Calculated properties

## demicheleite-(I) (BiSI)
DFT (PBEsol) results
ΔHf: -0.55 eV per atom
measured: formation enthalpy = -121.7 kJ/mol, or -0.4204 eV/atom (powder, 298 K, EMF of concentration cells)

## BaCsI3 in Pnma, orthorhombic
PET-OMat-S (machine-learned potential) results
ΔHf: -1.85 eV per atom